Calculated properties

[GW (G0W0@HSE06)] glaserite-type K₃YV₂O₈, Cl-for-O substitution (2-fold site), 4.17% Cl (remark: doubtful): theoretical maximum gap around the Fermi energy = 4.037 eV
[DD-RSH-CAM] monoclinic titanium trisulphide [No. 11], Fe-for-Ti substitution, 1 in 8: theoretical maximum gap around the Fermi energy = 1.407 eV, theoretical occupied-unoccupied gap = 1.407 eV; vs measured: undoped TiS3 (P21/m): band gap 0.9 eV (77 K, photocurrent spectroscopy)
[HSE06] wolframite-type magnesium tungsten oxide, Cu-for-Mg substitution, 12.5% Cu: theoretical maximum gap around the Fermi energy = 3.418 eV, theoretical occupied-unoccupied gap = 3.418 eV, net spin magnetic moment per cell = 1 μB, largest local spin magnetic moment μ_spin = 0.807 μB; vs measured: undoped MgWO4 (wolframite, P2/c): band gap 4.06 eV (direct, optical absorption)
[LC-ωPBE] MgAl2O4 spinel [Fd-3m], Hg substituting for Al, 1 in 16 (remark: doubtful: the run may have ended in a false, metastable or unconverged electronic or spin state): theoretical maximum gap around the Fermi energy = 6.130 eV, theoretical occupied-unoccupied gap = 0.000 eV
[DD-r²SCANH] rhombohedral ordered Cs₀.₅Na₀.₅PbBr₃ [No. 146], neutral vacancy on the Pb sublattice (site 2 of 2), 40-atom cell (remark: doubtful: the k-mesh, or the interpolation on it, may be too coarse): theoretical maximum gap around the Fermi energy = 3.434 eV, net spin magnetic moment per cell = 2 μB, largest local spin magnetic moment μ_spin = 0.193 μB
[HISS] monoclinic NaSr₂RuO₆ [No. 14], neutral vacancy on the O sublattice (site 2 of 3), 40-atom cell (remark: doubtful): theoretical maximum gap around the Fermi energy = 1.397 eV
[DSH] triclinic InAl₅As₆ [No. 1], neutral O interstitial, 36-atom cell: theoretical maximum gap around the Fermi energy = 2.258 eV, theoretical occupied-unoccupied gap = 2.258 eV
[r²SCAN+D3(BJ)-ATM] CdSnZn2O4 [Pm] (remark: doubtful: a label or description may not fit the structure that was computed): theoretical maximum gap around the Fermi energy = 0.888 eV, theoretical occupied-unoccupied gap = 0.888 eV
[PBEsol0] trigonal ScAl₂N₃ [No. 156], neutral vacancy on the Sc sublattice (site 2 of 2), 48-atom cell (remark: doubtful): theoretical maximum gap around the Fermi energy = 1.315 eV, net spin magnetic moment per cell = 3 μB
[HSE06] MgHgSe2 [P21/m]: theoretical maximum gap around the Fermi energy = 1.348 eV, theoretical occupied-unoccupied gap = 1.348 eV
[r²SCAN] rhombohedral Mg₃Zn₄Se₇ [No. 160]: theoretical maximum gap around the Fermi energy = 2.096 eV, theoretical occupied-unoccupied gap = 2.096 eV
[r²SCANh] Al4CO4 [Cmc21], S substituting for C, 1 in 4: theoretical maximum gap around the Fermi energy = 2.775 eV, theoretical occupied-unoccupied gap = 1.631 eV
[PBE0-1/3] GaAlSSe2 [Cc]: theoretical maximum gap around the Fermi energy = 4.519 eV, theoretical occupied-unoccupied gap = 4.519 eV
[PBE0] half-Heusler TiPtGe, Co-for-Ti substitution, 1 in 8 (remark: doubtful: the moment doesn't fit the electron count, so bands are partly filled on this k-mesh): theoretical maximum gap around the Fermi energy = 1.238 eV, theoretical occupied-unoccupied gap = 0.000 eV, net spin magnetic moment per cell = 4.25 μB, largest local spin magnetic moment μ_spin = 2.507 μB
[HSE06] K2CaHfSe4 [P2/m], Sr substituting for K (site 2 of 2), 1 in 8: theoretical maximum gap around the Fermi energy = 1.822 eV, theoretical occupied-unoccupied gap = 0.000 eV
[HSE06] Nb3TeCl7, sheet: theoretical maximum gap around the Fermi energy = 1.679 eV, theoretical occupied-unoccupied gap = 1.679 eV
[HSE06] triclinic Cd₅ZnS₄Se₂ [No. 1], Cl-for-S substitution (site 1 of 4), 1 in 8: theoretical maximum gap around the Fermi energy = 1.732 eV, theoretical occupied-unoccupied gap = 0.000 eV
[B1WC] monoclinic CsKMgPb [No. 11]: theoretical maximum gap around the Fermi energy = 0.666 eV, theoretical occupied-unoccupied gap = 0.666 eV
[HSE06] monoclinic ordered In₀.₂Al₀.₈P₀.₆Sb₀.₄ [No. 8], Ge-for-Sb substitution (site 2 of 2), 1 in 6: theoretical maximum gap around the Fermi energy = 1.068 eV, theoretical occupied-unoccupied gap = 0.000 eV
[PBEsol] monoclinic ordered Cd₀.₂₅Hg₀.₂₅Zn₀.₅Se [No. 6], neutral vacancy on the Se sublattice (next to 1 Cd, 2 Hg and 1 Zn), 32-atom cell: theoretical maximum gap around the Fermi energy = 1.243 eV, theoretical occupied-unoccupied gap = 1.243 eV
[HSE06] monoclinic ZnN₂H₄Te [No. 4], neutral vacancy on the H sublattice (site 3 of 4), 32-atom cell: theoretical maximum gap around the Fermi energy = 1.855 eV, theoretical occupied-unoccupied gap = 1.855 eV, net spin magnetic moment per cell = 1 μB
[PBEsol] orthorhombic Ba₂MgP₂ [No. 72], S-for-P substitution, 1 in 12 (remark: doubtful: it relaxed to a cell whose proportions differ from the given one's by over 8%): theoretical maximum gap around the Fermi energy = 0.566 eV, theoretical occupied-unoccupied gap = 0.000 eV
[vdW-DF3-opt1] orthorhombic barium yttrium oxide [No. 63]: theoretical maximum gap around the Fermi energy = 2.853 eV, theoretical occupied-unoccupied gap = 2.853 eV
[r²SCAN] chalcopyrite AGS [No. 122], Sc-for-Ag substitution, 1 in 16 (remark: doubtful: the moment doesn't fit the electron count, so bands are partly filled on this k-mesh): theoretical maximum gap around the Fermi energy = 1.526 eV, theoretical occupied-unoccupied gap = 0.000 eV; vs measured: undoped AgGaS2 (chalcopyrite, I-42d): band gap 2.6 eV (direct, approximate)